Calculated properties

[revPBE] TiSiC2 [P3m1]: calculated bandgap = 1.0 eV
[PBE] Pt2GeSi, (010) film, about 12 Å thick (on the ordered crystal's own axes), with Sn for the outermost Ge: electron work function = 4.4 eV
[PET-OMAD-S (machine-learned potential)] TiTaRu4Al2 [R-3m], (11-20)-oriented surface, d_slab = 8.6 Å: surface energy = 2.7 J m⁻²
[r2SCAN] Ta2WMoP4 [Cm]: a = 8.638 Å, unit-cell parameter b = 3.276 Å, lattice parameter c = 8.620 Å
[PBEsol] TiNb2N3 [P2_1/m], vanadium replacing Ti, sublattice concentration 1/4: density of electronic states g(E) within roughly 0.4 eV on either side of the Fermi level = 0.354 states/eV per atom
[HSE06] SiGe [P3m1], neutral Ge-on-Si antisite (Ge_Si), 36-atom simulation cell: calculated widest DOS gap near the Fermi level EF = 1.167 eV, calculated energy of the lowest unoccupied state relative to the highest occupied state = 1.167 eV; vs lab value: Si0.5Ge0.5 (alloy, amorphous): optical gap 1.43 eV (film, hydrogenated a-Si,Ge:H, about 50 at.% Ge, magnetron sputtered, Tauc plot)
[PBE+D3(BJ)] Hg5SeTe4 [Cm], (010)-oriented surface, d_slab = 6.8 Å: electron affinity χ = 3.8 eV
[WC] Al2B3P5 [Cm], (010)-oriented surface, d_slab = 6.8 Å: E_vac − E_VBM = 5.5 eV
[r2SCAN+SOC] WC-type TaC, (11-20)-oriented surface, d_slab = 10.6 Å: density of electronic states g(E) within roughly 0.2 eV on either side of the Fermi level = 0.522 states/eV per atom
[PBE] BaPbTi2O6 [P4mm]: a = 3.887 Å, lattice parameter c = 4.726 Å, volumetric mass density = 6.236 g cm⁻³, mean nearest-neighbour (NN) spacing = 2.024 Å, average distance from Pb to its 4 nearest neighbors = 2.466 Å, average distance from Ba to its 4 nearest neighbors = 2.768 Å
[PBE0@PBE] WMoSe4 [Pmmn], sheet, 1 layer: calculated bandgap = 2.7 eV; vs lab value: Mo0.5W0.5Se2 (monolayer, P63/mmc): optical gap 1.65 eV (monolayer, 12 K, photoluminescence)
[PBE] Na3Cl2I [P-3m1], at a (0001) biaxial strain of +2.4%, indices referred to the ordered structure's axes: a = 4.328 Å, lattice parameter c = 10.22 Å
[rev-vdW-DF2] TiB [Pnma]: density of electronic states g(E) within roughly 0.2 eV on either side of the Fermi level = 0.497 states/eV per atom
[PBE] WSSe [P-3m1], isolated sheet, 1L (remark: doubtful): electron affinity χ = 3.8 eV
[PBE] WMoSe2Te2 [P-6m2], Ta replacing W (Ta_W), sublattice concentration 1/4 (remark: doubtful: it includes the strain energy of another functional's geometry): substitutional energy = -0.5 eV
[PBEsol] Bi8O8Te3Se [C2/m]: highest zone-center phonon frequency of the computed cell = 438.7 1/cm, mixing energy relative to Bi2O2Se and Bi2O2Te in the I4/mmm structure = 5.582 meV/atom
[PBE+D3(BJ)] PtSeTe [P3m1], sheet, 3 layers (remark: doubtful): electron work function = 5.2 eV
[HSE06@PBE] Zn3SSeTe [P3m1], neutral S monovacancy (V_S), biaxial ε∥ = +0.75%, (0001) plane in the ordered lattice's basis, cell size 24 atoms: calculated widest DOS gap near the Fermi level EF = 1.357 eV, calculated energy of the lowest unoccupied state relative to the highest occupied state = 1.357 eV
[r2SCAN] Sn3Si5 [P1], neutral Si-on-Sn antisite (next to 1 Si and 3 Sn), 32-atom cell, Si-rich (remark: doubtful: it includes the strain energy of another functional's geometry): defect formation energy = 0.1 eV
[r2SCAN] zinc-blende InSb: V/N = 35 Å3/atom; vs lab value: volume 33.98 Å³/atom (diffraction)
[PBEsol] clinopyroxene MgGeO3 [C2/c], (001) surface, 10.2 Å film: E_vac − E_VBM = 6.3 eV
[LDA] LiFe6Ge4 [R-3m]: density of electronic states g(E) within roughly 0.4 eV on either side of the Fermi level = 0.799 states/eV per atom, spin polarisation of the electronic states near the Fermi level = -51.45 %, maximum spin magnetic moment on a single atom = 1.611 μB
[PET-OMat-S (machine-learned potential)] Cu7Ni5Al4 [P-43m]: formation energy per atom = -0.3 eV per atom
[PBE] ZrNbC2 [R-3m], neutral Nb-on-Zr antisite (Nb_Zr), 28-atom simulation cell: density of electronic states g(E) within roughly 0.4 eV on either side of the Fermi level = 0.324 states/eV per atom